- Bi2Te3 (R-3m, no. 166), biaxially strained by +1.2% in the (0001) plane: HSE06@PBE theoretical bandgap energy 0.47 eV; vs lab value: unstrained Bi2Te3 (R-3m): band gap = 0.15 eV (0 K)
- FeTaSe4 (Cmmm): PET-OMat-S (machine-learned potential) (remark: not the ground state) formation energy -0.36 eV atom⁻¹
- Y3ScIn4Ga4N12 (P3m1): HSE06 theoretical bandgap energy 2.41 eV
- A15 Nb3Pt (Pm-3n, no. 223), biaxially strained by -3% in the (111) plane: r2SCAN average volume per atom 16.8 A^3/atom; vs lab value: unstrained Nb3Pt (Pm-3n): volume = 17.16 Å³/atom (diffraction)
- ZnCdGeSiO6 (R3), +3% uniaxial strain along [0001], other dimensions held: PET-OMat-S (machine-learned potential) total energy per atom referenced to zero strain 0.585 meV/atom, longitudinal stress in uniaxial tension (+) or compression (−) -0.381 GPa
- GaAlPSb (P3m1, no. 156): optB86b-vdW average volume per atom 24.7 A^3/atom
- Fe4As2O9 (P2_1/c, no. 14): PBE+U unit-cell parameter a 6.014 angstrom, cell length b 8.353 angstrom, lattice parameter c 8.004 angstrom, ∠(a, c) of the conventional cell 90.10 °
- trirutile Ta2VO6: PBE formation energy -2.65 eV atom⁻¹